With r2SCAN meta-GGA, we obtain for Mg3Cu2In [P4/mmm] (biaxially strained by +1.5% in the (001) plane, cell otherwise fixed) (remark: doubtful: the k-mesh, or the interpolation on it, may be too coarse; without LO-TO splitting) a highest Γ-point phonon frequency of 258 cm⁻¹.
Calculations on SbAlO3 [R3m] with MACE-MPA-0 (machine-learned potential) yield a V/N of 12 Å³/atom.
With r2SCAN meta-GGA, we obtain for ZrPd2O6 [P-31m] (uniaxial strain ε = -1% along [1-100]) a static dielectric constant κ of 23.
With r2SCAN meta-GGA, we obtain for CaMgS2 [P4/mmm] (under biaxial strain of +3.6% in the (001) plane) a V/N of 22 Å³/atom.
Calculations on CaYS2 [P63/mmc] with HSE06 hybrid DFT yield a density of states N(E) averaged over approximately EF ± 0.2 eV of 0.328 states/eV per atom.
Calculations on Al2S3 [Cc] with r2SCAN meta-GGA yield a formation energy from the elements of -1.3 eV per atom. Experiment gives Al2S3 (P61) a formation enthalpy of -172.9 kcal/mol (298 K, combustion microbomb calorimetry).
With r2SCAN meta-GGA, we obtain for CsRb3Se2 [P-4m2] a calculated VBM–CBM gap of 2.1 eV.
Calculations on In2SbBi [I-42d] with r2SCAN meta-GGA yield an a-axis length of 6.658 Å, a lattice parameter c of 13.30 Å, a crystallographic density Dx of 6.313 g cm⁻³, an avg. NN distance rNN of 2.865 Å and an average distance between Sb and its 4 nearest neighbours of 2.848 Å.
With DFT (PBEsol), we obtain for HgZn3Te4 [Pmm2] an incompressibility of 48 GPa.
With WC, we obtain for GeSi2 [P-3m1] (at 1 GPa) a calculated smallest valence-to-conduction band gap at the same k-point of 1.221 eV.
With r2SCAN meta-GGA, we obtain for YGe2NbO8 [I-4m2] a lowest zone-center optical phonon frequency (negative if imaginary) of 84.89 cm⁻¹, a direction-averaged lattice contribution to the thermal conductivity at room temperature of 9.415 W m⁻¹ K⁻¹, a phonon thermal conductivity perpendicular to the c-axis at room temperature of 8.903 W m⁻¹ K⁻¹, a lattice contribution to the c-axis thermal conductivity at room temperature of 10.44 W m⁻¹ K⁻¹ and a mean phonon thermal conductivity κph at room temperature, excluding phonon-isotope scattering of 9.464 W m⁻¹ K⁻¹.
Calculations on SnIn2Se4 [R-3m] with DFT-LDA yield a density of states N(E) averaged over approximately EF ± 0.2 eV of 0.129 states/eV per atom, an arithmetic mean of the Voigt and Reuss shear moduli of 17.32 GPa, a Young's modulus E in the Hill approximation of 45.56 GPa, a C11 of 90.84 GPa, a C12 of 40.16 GPa and a C13 of 25.25 GPa.
Calculations on stannite copper zinc tin selenide (under biaxial strain of +2% in the (110) plane) with HSE06 hybrid DFT yield a calculated VBM–CBM gap of 0.5 eV. Experiment gives unstrained Cu2ZnSnSe4 (I-4) a band gap of 1.0 eV.
With DFT (PBEsol), we obtain for Ca2LaNbO6 [R3] (at 8 GPa) a lowest zone-center optical phonon frequency (negative if imaginary) of 141.2 cm⁻¹, an orientationally averaged electronic relative permittivity εr,∞ of 4.637, a mean long-wavelength refractive index of 2.153 and a linear birefringence (e-ray index minus o-ray index) of -0.059.
Calculations on WSi3O8 [Immm] with r²SCAN+D3(BJ)-ATM yield a calculated VBM–CBM gap of 0.2 eV.
With r²SCAN+D3(BJ), we obtain for gamma′-GaSe [R-3m] an a-axis length of 3.763 Å, a lattice parameter c of 24.04 Å, a crystallographic density Dx of 5.025 g cm⁻³, an avg. NN distance rNN of 2.441 Å and a shortest distance between gallium and a neighbouring atom of 2.422 Å. Experiment gives GaSe (hexagonal, layered) a density of 5.03 g/cm³.
Calculations on InAlTe2 [Cm] with HSE06 hybrid DFT yield a V/N of 33 Å³/atom.
With r2SCAN meta-GGA, we obtain for PbCd3TeSSe2 [Cm] a V/N of 31 Å³/atom.
Calculations on hexagonal dilithium peroxide [P6_3/mmc] (under biaxial strain of -0.8% in the (0001) plane) with PET-OMat-S (machine-learned potential) yield a total energy per atom referenced to zero strain of 0.742 meV per atom and a mean biaxial stress (tension positive) of -1.857 GPa.
With r2SCAN meta-GGA, we obtain for manganese mononitride (MnN) [P-62m] a magnetic moment of 1.3 μ_B/atom.
Calculations on AuCu2SbS4 [I-42m] (+2% strain along [001], no Poisson relaxation) with r²SCAN+SOC yield a density of states N(E) averaged over approximately EF ± 0.2 eV of 0.119 states/eV per atom.
With MS-B86bl, we obtain for β-molybdenum digermanide [I4/mmm] a density of states N(E) averaged over approximately EF ± 0.2 eV of 0.184 states/eV per atom and a ⟨vF⟩ of 4.080 10⁵ m/s.
Calculations on Ni3PdIn8 [Pm-3m] with DFT (PBEsol) (remark: without LO-TO splitting) yield a highest Γ-point phonon frequency of 194 cm⁻¹.
Calculations on Mg3Ga [I4/mmm] with r2SCAN meta-GGA yield a density of states N(E) averaged over approximately EF ± 0.2 eV of 0.378 states/eV per atom and a ⟨vF⟩ of 10.36 10⁵ m/s.